DFT results

crystal & space group & system & expt. & functional & remark & ionisation energy [eV] \\
\hline
Bi$_{2}$Te$_{3}$ (bismuth telluride) & R$\bar{3}$m, No. 166 & ultrathin sheet, 2 layers & Bi2Te3 (R-3m): ionisation energy 5.3 eV (photoemission threshold) & HSE06 hybrid DFT & - & 5.22 \\
zinc-blende ZnS & F-43m & (110) surface, 11.4 Å film & ionisation energy 7.5 eV ((110) face, photoemission) & r²SCAN+D4 & - & 6.32 \\
calcium cadmium phosphide CaCd$_{2}$P$_{2}$ & P$\bar{3}$m1, No. 164 & (11$\bar{2}$0)-oriented surface, 4.3 Å film & - & r2SCAN meta-GGA & - & 4.80 \\
indium gallium selenide In$_{2}$GaSe$_{3}$ & P1, No. 1 & ultrathin sheet, 1 layer & - & PBE+D3(BJ) & - & 5.93 \\
Sn2GeSi & R3m & (11-20) surface, 4.2 Å film, hydrogen-capped & - & r2SCAN meta-GGA & - & 5.14 \\
PaSb$_{2}$ (protactinium diantimonide) & - & (100)-oriented film, about 9 Å thick, with As for the outermost Sb & - & r2SCAN meta-GGA & - & 4.43 \\
Sn$_{3}$SSe$_{5}$ & P31m, No. 157 & ultrathin sheet, 2 layers & - & rev-vdW-DF2 & doubtful & 6.28 \\
CuPt-ordered GaAs$_{0.5}$Sb$_{0.5}$ & - & (11$\bar{2}$0)-oriented surface, 8.5 Å film & - & RPBE & - & 4.65 \\
ordered Si$_{0.5}$Ge$_{0.25}$Sn$_{0.25}$ & R3m, No. 160 & (11$\bar{2}$0)-oriented surface, 8.2 Å film, hydrogen-capped & - & DFT-LDA & - & 4.65 \\
hafnium tin oxide HfSnO$_{4}$ & P2$_{1}$/c, No. 14 & (010)-oriented surface, 7.2 Å film & - & DFT (PBEsol) & - & 7.74 \\
Y$_{2}$O$_{3}$ (yttria) & Pbcn, No. 60 & (010)-oriented surface, 5.8 Å film & - & DFT (PBE) & - & 5.36 \\
In$_{3}$PSb$_{2}$ & P3m1, No. 156 & (11$\bar{2}$0)-oriented surface, 6.7 Å film & - & DFT (PBEsol) & - & 4.82 \\
Bi$_{2}$O$_{2}$Se (bismuth oxyselenide) & I4/mmm, No. 139 & (100)-oriented surface, 3.9 Å film & Bi2O2Se (I4/mmm): ionisation energy 5.1 eV (n-type, valence band level) & HSE06 hybrid DFT & - & 5.53 \\
lithium tantalum niobium oxide Li$_{2}$TaNbO$_{6}$ & R$\bar{3}$, No. 148 & (11$\bar{2}$0)-oriented surface, 7.8 Å film & - & DFT (PBE) & - & 6.91 \\
orthorhombic calcium chloride & Pnnm, No. 58 & (010)-oriented surface, 13.0 Å film & - & DFT (PBE) & - & 7.86 \\
gallium tantalum carbide GaTaC$_{2}$ & R3m, No. 160 & (11$\bar{2}$0)-oriented surface, 8.6 Å film & - & DFT (PBE) & - & 4.27 \\